MgLu4Ni (F-43m): calculated and measured properties

Lattice constant a. Calculations give 13.32 Å with PBE. Experiment gives 13.367 Å (X-ray diffraction).